Simulation summary

As measured, undoped LaTaN2O (monoclinic perovskite, C2/m) has a band gap of 1.95 eV (powder, UV-vis diffuse reflectance). At the HSE06 level, a neutral La vacancy (VLa) in LaTaN2O in No. 57 (40-atom cell) shows a calculated widest gap in the density of states around E_F of 1.224 eV, a calculated HOMO-LUMO energy gap ΔE_HL of 0.274 eV, a net μ_spin per cell of 3 Bohr magnetons and a largest local magnetic moment (spin contribution) of 0.440 Bohr magnetons. At the DD-RSH-CAM level, a neutral S vacancy (next to 1 Cd and 3 Zn) in Cd2Zn3S3Se2 in Cm (30-atom cell) shows a calculated widest gap in the density of states around E_F of 2.236 eV and a calculated HOMO-LUMO energy gap ΔE_HL of 2.236 eV. When undoped InGaO3 (β-Ga2O3 type, C2/m) is measured, the band gap is 3.3 eV (approximate). At the HSE06 level, a substitutional W impurity at the In site (WIn) in hexagonal InGaO3 in No. 194 (1 in 8) (remark: doubtful: the moment doesn't fit the electron count, so bands are partly filled on this k-mesh) shows a calculated widest gap in the density of states around E_F of 2.353 eV, a calculated HOMO-LUMO energy gap ΔE_HL of 0.000 eV, a net μ_spin per cell of 2.5 Bohr magnetons and a largest local magnetic moment (spin contribution) of 1.997 Bohr magnetons. At the r2SCAN level, O substituting for N (next to 4 Sc and 2 Y) in Y2Sc5AlN8 in C2/m (1 in 16) shows a calculated widest gap in the density of states around E_F of 0.757 eV and a calculated HOMO-LUMO energy gap ΔE_HL of 0.000 eV. At the MN15 level, Cu substituting for Sn in SnZrCl6 in R-3 (1 in 4) (remark: doubtful: the cells may differ in a second way, such as a distortion that only some of them made, so their differences needn't come from the stated change) shows a calculated widest gap in the density of states around E_F of 3.577 eV and a calculated HOMO-LUMO energy gap ΔE_HL of 3.577 eV. Experiment gives undoped BiSCl (SbSI type, Pnma) a band gap of 1.89 eV. According to HSE06@PBE, a substitutional Sb impurity at the S site (SbS) in demicheleite-(Cl) (BiSCl) in No. 62 (12.5% Sb) has a calculated widest gap in the density of states around E_F of 1.042 eV, a calculated HOMO-LUMO energy gap ΔE_HL of 0.565 eV, a net μ_spin per cell of 0.990 Bohr magnetons and a largest local magnetic moment (spin contribution) of 0.168 Bohr magnetons. At the HSE06+D3 level, a substitutional As impurity at the Se site (AsSe) in GaPSe4 in No. 112 (1 in 32) shows a calculated widest gap in the density of states around E_F of 1.151 eV, a calculated HOMO-LUMO energy gap ΔE_HL of 0.959 eV, a net μ_spin per cell of 1 Bohr magnetons and a largest local magnetic moment (spin contribution) of 0.169 Bohr magnetons. According to HLE16, NaRuF6 in No. 148 has a calculated widest gap in the density of states around E_F of 2.131 eV and a calculated HOMO-LUMO energy gap ΔE_HL of 2.131 eV. According to r2SCAN, CdSnO2 in No. 6 has a calculated widest gap in the density of states around E_F of 0.548 eV and a calculated HOMO-LUMO energy gap ΔE_HL of 0.548 eV. At the HSE06 level, a neutral O vacancy (VO) (next to 1 Ge and 1 Si) in ordered Ge0.5Si0.5O2 in No. 17 (24-atom cell) shows a calculated widest gap in the density of states around E_F of 6.035 eV and a calculated HOMO-LUMO energy gap ΔE_HL of 6.035 eV. At the DD-r²SCANH level, Na2ZrF6 in No. 162 shows a calculated widest gap in the density of states around E_F of 13.43 eV and a calculated HOMO-LUMO energy gap ΔE_HL of 13.43 eV. According to LDA, a neutral Rb vacancy (VRb) in Rb2Zn3S4 in No. 72 (36-atom cell) has a calculated widest gap in the density of states around E_F of 2.503 eV and a calculated HOMO-LUMO energy gap ΔE_HL of 0.000 eV.